Within r2SCAN+rVV10, tetragonal I6Rb2Sn is found to have a formation energy of -1.02 eV per atom.

CoFe2NiSe8 (P2/m) was studied in r2SCAN+rVV10, where its formation energy equals -0.32 eV per atom.

Within DFT (PBE), FeLiSiV (F-43m) is found to have a formation energy of -0.43 eV per atom.

N2Tc3 (P3m1) was studied in DFT (r2SCAN), where its formation energy equals -0.11 eV per atom.

Within r2SCAN+rVV10, GeH4 (I41/amd) is found to have a formation energy of 0.38 eV per atom.

Measurements on KSb (P21/c) find a formation enthalpy of -83 kJ/mol (298 K, thermochemical tables). Within DFT (PBE), KSb (P21/c) is found to have a formation energy of -0.45 eV per atom.

Within DFT (r2SCAN), Br5RbTl4 (C2/m) is found to have a formation energy of -1.17 eV per atom.

Al2LiMg3Y3 (P-62m) was studied in DFT (PBE), where its formation energy equals -0.25 eV per atom.

LaMn2As2 (I4/mmm) was studied in DFT (PBE), where its formation energy equals -0.68 eV per atom.

BaO4Tl2 (Pnma) was studied in DFT (r2SCAN), where its formation energy equals -1.44 eV per atom.

Li3Ni2O6Ru (C2) was studied in r2SCAN+U, where its formation energy equals -1.66 eV per atom.

Within r2SCAN+rVV10, AgBaC3S2Tl (P-3m1) is found to have a formation energy of -0.69 eV per atom.